Calculated properties

Within GW (G0W0 from PBE), InAl3O6 in R-3 is found to have a theoretical minimum direct energy gap of 6.115 eV.
spinel GeFe₂O₄ (+0.8% uniaxial strain parallel to [111]) was studied in CHGNet 0.3.0 (machine-learned potential), where its volume equals 11.1 Å^3/atom. Experimentally, unstrained GeFe2O4 (Fd-3m) has a volume of 10.63 Å³/atom (diffraction).
the Mn-Fe-Pd-Ni compound MnFePd₃Ni₃ in Pmmm (+2.4% uniaxial strain parallel to [010]) was studied in r2SCAN+rVV10, where its average DOS within approximately ±0.2 eV of the Fermi level equals 0.485 states/eV per atom, its near-EF spin polarization equals -43.49 % and its largest local spin magnetic moment μ_spin equals 4.005 μ_B.
Within DFT (PBEsol), ThAsTe in P4/nmm is found to have an average DOS within approximately ±0.2 eV of the Fermi level of 0.293 states/eV per atom, an isotropic shear modulus μ (Hill approximation) of 39.39 GPa, a modulus of elasticity (Hill average) of 102.2 GPa, an elastic modulus C11 of 127.3 GPa, an elastic modulus C12 of 62.32 GPa and an elastic modulus C13 of 63.73 GPa.
SiS2-type beryllium chloride was studied in DFT (LDA), where its volume equals 20.2 Å^3/atom. In the lab, BeCl2 (Ibam) shows a volume of 22.58 Å³/atom (diffraction).
the Mn-Zn compound MnZn in Pm-3m was studied in optB86b-vdW, where its average DOS within approximately ±0.2 eV of the Fermi level equals 0.583 states/eV per atom, its ⟨vF⟩ equals 2.955 10⁵ m/s, its near-EF spin polarization equals -45.76 % and its largest local spin magnetic moment μ_spin equals 2.792 μ_B. Experimentally, Mn0.50Zn0.50 (alloy, β1, CsCl type, Pm-3m) has an ordered moment of 3.4 μB (for Mn, canted, total Mn moment, neutron diffraction).
the Co-Ag-Al compound CoAgAl₂ in P4/mmm (ε_biax = -1% in the (001) plane) was studied in WC, where its magnetic moment equals 0.12 μ_B/atom.
Within PET-OMat-S (machine-learned potential), zirconium titanium molybdenum sulfide (Zr₂TiMoS₈) in P2/m (remark: doubtful: it includes the strain energy of another functional's geometry) is found to have a ΔHf of -1.19 eV per atom.
Within MACE-MPA-0 (machine-learned potential), CdZnSeS in Pmm2 is found to have a volume of 24.8 Å^3/atom.
Within DFT (PBE), ZrO2 in P42/nmc (+3% shear strain between [001] and [100]) is found to have a me* of 0.82 m_0.
Within DFT (PBEsol), the Ru-Co-Mn-Ni compound Ru₅Co₂MnNi₂ in P4/mmm is found to have a volume of 12.1 Å^3/atom.
Within PET-OMat-S (machine-learned potential), WTi₄CN₄ in P3m1 is found to have an isotropic shear modulus μ (Hill approximation) of 150.3 GPa, a modulus of elasticity (Hill average) of 379.6 GPa, an elastic modulus C11 of 510.5 GPa, an elastic modulus C12 of 135.8 GPa, an elastic modulus C13 of 110.9 GPa and an elastic modulus C33 of 669.7 GPa.
Within MACE-MPA-0 (machine-learned potential), calcium lead hafnium oxide (CaPbHf₂O₆) in P4/mmm is found to have a volume of 14.1 Å^3/atom.
Within DFT (r2SCAN), H₂MnFeO₄ in Pmc2₁ (at p = 2 GPa) is found to have a magnetic moment of 0.12 μ_B/atom.
SnC in P63mc was studied in DFT (r2SCAN), where its reciprocal of the direction-averaged inverse hole effective mass equals 0.221 m_0.
the Pt-Cu-Al compound Pt₄CuAl₃ in P3m1 was studied in MACE-MPA-0 (machine-learned potential), where its ΔHf equals -0.60 eV per atom.
Ag4Bi3Sb in P-6m2 was studied in DFT (PBEsol), where its density ρ equals 10.07 g/cm3, its average distance from each atom to its closest neighbor equals 2.848 angstrom, its lattice constant a equals 4.498 angstrom, its c-axis length equals 11.11 angstrom and its mean distance between the silver site and the 8 closest atoms equals 2.903 angstrom.
Within PET-MAD-S 1.6 (machine-learned potential), cubic barium titanate (+0.5% uniaxial strain parallel to [110]) is found to have a volume of 12.8 Å^3/atom. When unstrained BaTiO3 (Pm-3m) is measured, the volume is 12.89 Å³/atom (diffraction).
Within MACE-MPA-0+D3(BJ) (machine-learned potential), yttrium aluminum nitride (YAl₃N₄) in Cmmm (ε_biax = +3% in the (001) plane) is found to have a strain energy of 27.42 meV atom⁻¹ and a half-trace of the in-plane stress tensor (compression negative) of 14.00 GPa.
Within Stillinger-Weber (force field), ordered CdS₀.₂₅Se₀.₂₅Te₀.₅ in Pm (at p = 2 GPa) is found to have a wavenumber of the lowest-lying optical phonon at the Brillouin zone centre (negative if imaginary) of 55.36 cm-1.
Within DFT (PBEsol), PdIn2 in C2/m (on the lattice of AgIn2) is found to have an average distance from each atom to its closest neighbor of 2.982 angstrom and a mean distance between the palladium site and the 12 closest atoms of 3.105 angstrom.
Within DFT (PBEsol), hafnium zirconium niobium oxide (Hf₂ZrNbO₈) in Amm2 (+1.5% uniaxial strain parallel to [100]) (remark: doubtful) is found to have an average DOS within approximately ±0.4 eV of the Fermi level of 0.303 states/eV per atom.
ZnNi3O4 in R-3m (+1% biaxial strain in the (0001) plane) was studied in vdW-DF, where its magnetic moment equals 0.00 μ_B/atom.
ZnBaCO₃F₂ in P6₃/m (ε_biax = +3% in the (10-10) plane) was studied in PET-OMat-S (machine-learned potential), where its strain energy equals 5.640 meV atom⁻¹ and its half-trace of the in-plane stress tensor (compression negative) equals 2.130 GPa.
Within DFT (PBE), terbium iron boride (TbFeB₄) in Pbam is found to have a lattice constant a of 5.901 angstrom, a unit cell dimension b of 11.42 angstrom and a c-axis length of 3.390 angstrom.
the W-Ag compound W₃Ag in P2/m was studied in DFT (r2SCAN), where its ΔHf equals 0.51 eV per atom.
scandium gallium oxide (ScGaO₃) in R-3 was studied in DFT (PBEsol), where its volume equals 10.7 Å^3/atom.
Within PBEsol+D3(BJ), tellurium-I (ε_biax = +2% in the (0001) plane) is found to have a wavenumber of the lowest-lying optical phonon at the Brillouin zone centre (negative if imaginary) of 82.27 cm-1.
TiBaSi₃O₉ in P-6c2 (ε_biax = -0.5% in the (10-10) plane) was studied in PET-OMat-S (machine-learned potential), where its strain energy equals 0.460 meV atom⁻¹ and its half-trace of the in-plane stress tensor (compression negative) equals -1.066 GPa.
Nb2S3Te in Pmn21 was studied in optB86b-vdW (remark: doubtful: it includes the strain energy of another functional's geometry), where its ΔHf equals -1.00 eV per atom.
Within DFT (r2SCAN), hcp yttrium in P6₃/mmc (-0.75% uniaxial strain parallel to [11-20]) is found to have an average Poisson strain of 0.191 %.
Within DFT (r2SCAN), indium tin niobium oxide (InSn₂NbO₆) in P4/mmm (remark: doubtful: it includes the strain energy of another functional's geometry) is found to have a ΔHf of -1.73 eV per atom.